First-principles data

- BaMgF4 (R-3m): GGA-PBEsol formation energy per atom -3.50 eV/atom
- monoclinic Cu₂Al₂SbPCl₂ (C2): GLLB-SC calculated Eg 2.53 eV
- SrPbTi2O6 (I-42m): GGA-PBE atomic volume 12.4 A^3/atom
- Mn4Sn2P (I4/mcm): GGA-PBE lattice parameter a 9.689 Å, lattice constant c 4.562 Å
- tetragonal tungsten molybdenum oxide WMoO₅ (I4mm): PET-MAD-S 1.6 (machine-learned potential) lowest Γ-point phonon frequency excluding acoustic modes (imaginary reported as negative) -201.4 cm^-1
- cubic LaAs (lanthanum arsenide) (F4̄3m), at 1 GPa: GGA-PBEsol enthalpy relative to the rock-salt phase 627.7 meV per atom
- hexagonal AlB₅As₆ (P6̄m2): SevenNet-l3i5+D3(BJ) (machine-learned potential) lowest Γ-point phonon frequency excluding acoustic modes (imaginary reported as negative) -367.3 cm^-1
- rhombohedral GeSb₂Te₄ (GST124) (R3̄m), -2.4% (0001) biaxial strain: GGA-PBEsol (remark: doubtful) near-Fermi-level density of states (DOS, window half-width ≈ 0.2 eV) 0.349 states/eV per atom
- rhombohedral ScAlO₃ (scandium aluminate) (R32): GGA-PBEsol conduction-band effective mass 1.78 m₀
- monoclinic indium copper oxide InCu₇O₄ (P2/m), -3% strain applied along the [001] axis: SevenNet-0+D3(BJ) (machine-learned potential) (remark: doubtful: it relaxed to a cell whose proportions differ from the given one's by over 8%) strain energy Es 2.399 meV per atom, uniaxial normal stress (compression negative) -1.854 GPa
- monoclinic NaOH (P21/m), -1% biaxial strain in the (001) plane: GGA-PBEsol atomic volume 10.2 A^3/atom; vs measured: unstrained NaOH (P21/m): volume = 10.98 Å³/atom (diffraction)
- Sn3PO4F3 (R3): GGA-PBE lattice parameter a 12.19 Å, lattice constant c 4.709 Å, ρ 4.180 g/cm^3, average nearest-neighbor distance 1.860 Å; vs measured: a = 11.854, c = 4.627 Å (single crystal, 295 K, single-crystal X-ray diffraction)